HSE gives Al<sub>2</sub>STe<sub>2</sub> in Imm2 a mean electron mass of 0.35 electron masses. GGA-PBEsol gives CdBeZn2S4 in P3m1 a mean electron mass of 0.20 electron masses. PET-OMat-S (machine-learned potential) predicts that Zn<sub>3</sub>HgCdS<sub>3</sub>Te<sub>2</sub> in Cm has a transverse speed of sound in a polycrystal of 1.965 km/s and an elastic Debye temperature of 220.9 K. r²SCAN gives MgCO<sub>3</sub> in P321 (-1% uniaxial strain along [0001]) an energy relative to the unstrained cell of 0.584 meV/atom and a uniaxial stress, positive in tension of -1.590 GPa. r²SCAN gives SrZnAs (strontium zinc arsenide) in C2/m (on the lattice of SrZnP) a lowest optical phonon at the zone centre (negative if imaginary) of 97.13 cm⁻¹. PET-OMat-S (machine-learned potential) predicts that intermetallic Ni<sub>9</sub>Fe<sub>2</sub>Sn in Immm has a volume of 12 Å³ per atom. HSE predicts that FeBa<sub>2</sub>SbO<sub>6</sub> in Fm-3m (remark: not the ground state) has a shear modulus (Hill average) of 91.10 GPa, a Young's modulus (Hill average) of 229.3 GPa, an elastic constant C11 of 243.7 GPa, an elastic constant C12 of 115.8 GPa, an elastic constant C44 of 115.5 GPa and a largest spin moment on one atom of 4.201 μB. vdW-DF2 gives GeSi<sub>4</sub>C<sub>4</sub>Sn in I-4 a lowest optical phonon at the zone centre (negative if imaginary) of 170.0 cm⁻¹. r²SCAN predicts that ScGaZnO<sub>4</sub> (scandium gallium zinc oxide) in R3m (remark: without LO-TO splitting) has a top optical phonon of 665 cm⁻¹. PBEsol0 predicts that MoCs<sub>2</sub>OF<sub>5</sub> in I4mm has a lowest optical phonon at the zone centre (negative if imaginary) of 39.82 cm⁻¹. vdW-DF-cx predicts that intermetallic Fe<sub>5</sub>NiGa<sub>2</sub> in I4/mmm (-3% biaxial strain in the (100) plane) has a net moment of 1.5 μB per atom. Experimentally, Ge (Fd-3m) has a volume of 22.63 Å³/atom (298 K, diffraction). MACE-MPA-0+D3(BJ) (machine-learned potential) gives hexagonal-diamond Ge a volume of 23 Å³ per atom. vdW-DF2 gives Na2ZnOTe in P4/mmm a shear modulus (Hill average) of 20.66 GPa, a Young's modulus (Hill average) of 52.34 GPa, an elastic constant C11 of 59.14 GPa, an elastic constant C12 of 6.76 GPa, an elastic constant C13 of 38.88 GPa and an elastic constant C33 of 95.25 GPa. mBEEF gives LaHfP2 in R-3m a volume of 22 Å³ per atom. rev-vdW-DF2 predicts that HfGe<sub>2</sub> (hafnium germanide) in P6<sub>2</sub>22 has a density of states within about 0.2 eV of the Fermi level of 0.376 states/eV per atom. SevenNet-0 (machine-learned potential) gives Mg<sub>2</sub>TiTaN<sub>4</sub> (magnesium titanium tantalum nitride) in P2/m a volume of 10 Å³ per atom. GGA-PBEsol gives intermetallic VGa in Cmcm (-0.75% biaxial strain in the (001) plane) a lowest optical phonon at the zone centre (negative if imaginary) of 48.93 cm⁻¹. GGA-PBEsol gives ZnBa<sub>2</sub>O<sub>2</sub>BrCl in Cm a bulk modulus of 39 GPa. HSE gives ZnGe<sub>2</sub> (zinc germanide) in Fm-3m a volume of 20 Å³ per atom. r²SCAN predicts that Mg<sub>2</sub>GeO<sub>4</sub> in P-3m1 has a hole mass (harmonic mean over directions) of 9.294 m_e and a highest zone-centre vibration of the computed cell of 800.9 cm⁻¹. GGA-PBEsol predicts that Zn<sub>2</sub>Ca<sub>2</sub>SeTe<sub>3</sub> in Cm has a bulk modulus of 36 GPa. SCAN gives Y2PTe in R-3m a density of states within about 0.2 eV of the Fermi level of 0.364 states/eV per atom and a mean Fermi velocity of 6.064 10⁵ m/s. Measurements on Zn2GeO4 (R-3) find a volume of 13.41 Å³/atom (diffraction). HSE gives Zn<sub>2</sub>GeO<sub>4</sub> in Imma a volume of 10 Å³ per atom. LDA gives CdSc<sub>2</sub>O<sub>4</sub> (cadmium scandium oxide) in P-42m (remark: without LO-TO splitting) a top optical phonon of 662 cm⁻¹.